TlIn4I2Br3 (No. 44) by DFT-PBEsol → directional harmonic mean hole mass ⟨1/mh*⟩⁻¹ 0.239 m0, largest normal-mode wavenumber at the simulation cell's Brillouin-zone center 100.1 1/cm, ΔH_mix relative to TlIn4I5 (Immm) and TlIn4Br5 (Immm) 8.035 meV atom⁻¹
delafossite CuInO2 (No. 166), +1.2% shear, axes [0001] and [1-100] by SOGGA → calculated lowest direct bandgap 0.695 eV
SiO2 (No. 62) by DFT (r2SCAN) → largest normal-mode wavenumber at the simulation cell's Brillouin-zone center 1214 1/cm
PbSnTe2 (R3m), +2.4% uniaxial strain along [1-100], other dimensions held by optB88-vdW → calculated band gap Eg 0.42 eV
MgPbSe2 (No. 164) by DFT-PBEsol → V/N 24.5 Å^3/atom
Nb3Ru (No. 123) by DFT (r2SCAN) → density of states within about 0.2 eV of the Fermi energy 0.609 states/eV per atom, average vF 4.768 10⁵ m/s, isotropic shear modulus μ (Hill approximation) 74.02 GPa, modulus of elasticity (Hill average) 199.2 GPa, C11 319.7 GPa, C12 192.1 GPa
Sn2OBr2 (No. 12) by r2SCAN+rVV10 (remark: without LO-TO splitting) → ω_max(Γ) 612 1/cm
TaMo5 (Cmmm) by DFT (r2SCAN) → V/N 16.0 Å^3/atom
FeCr2S4 (C2/m), at 3 GPa by r2SCAN-L → V/N 13.4 Å^3/atom; vs lab value: FeCr2S4 (Fd-3m) at ambient pressure: volume 17.83 Å³/atom (diffraction)
Cu2In (No. 63), at 2 gigapascals by HISS (remark: without LO-TO splitting) → ω_max(Γ) 204 1/cm
TeAsBr (P63mc) by DFT (r2SCAN) → calculated band gap Eg 1.16 eV
BaIr2Sb2 (No. 139) by DFT (r2SCAN) (remark: without LO-TO splitting) → ω_max(Γ) 204 1/cm
CaNiPt2Al2 (No. 65) by GAM → longitudinal wave speed cL in a polycrystal 4.962 km/s, polycrystalline transverse sound velocity 2.897 km/s, Debye temperature from elastic constants 371.7 K
Al2O3 (Pbcn) by hybrid DFT (HSE06) → calculated lowest direct bandgap 7.504 eV; vs lab value: Al2O3 (R-3c): band gap 9.57 eV (at an unstated temperature, by vacuum ultraviolet spectroscopy)
La2Rh4NiPtB2 (No. 139) by r2SCAN-L → heat of formation -0.68 eV atom⁻¹
Mg2Rh3In (No. 65) by hybrid DFT (HSE06) → Debye temperature from elastic constants 400.9 K
Cu2ZnI2Cl2 (No. 35) by MS-B86bl → CBM effective mass 0.30 m0
Ta4GeSiN2 (P-6m2), on the lattice of V4GeSiN2 by WC → density of states within about 0.2 eV of the Fermi energy 0.503 states/eV per atom
ScRuGa (No. 63) by hybrid DFT (HSE06) (remark: without LO-TO splitting) → ω_max(Γ) 307 1/cm
TiNiSb (No. 186) by DFT (r2SCAN) → heat of formation -0.51 eV atom⁻¹
Pb5S4Se (No. 139) by PET-OMAD-S (machine-learned potential) → isotropic shear modulus μ (Hill approximation) 24.45 GPa, modulus of elasticity (Hill average) 63.51 GPa, C11 85.17 GPa, C12 61.08 GPa, C13 11.67 GPa, C33 134.0 GPa
CaCu2P4 (No. 139) by DFT-PBEsol → density of states within about 0.2 eV of the Fermi energy 0.344 states/eV per atom, isotropic shear modulus μ (Hill approximation) 23.35 GPa, modulus of elasticity (Hill average) 64.61 GPa, C11 151.8 GPa, C12 59.41 GPa, C13 74.37 GPa
NbCd3 (Pm-3m) by hybrid DFT (HSE06) → heat of formation 0.15 eV atom⁻¹
FeCoS2 (P-4m2) by PBEsol+DMFT → long-time d-shell moment in the paramagnet (maximum over sites) 0.216 Bohr magnetons, largest instantaneous d-shell magnetic moment 1.823 Bohr magnetons, quasiparticle mass renormalization 1.332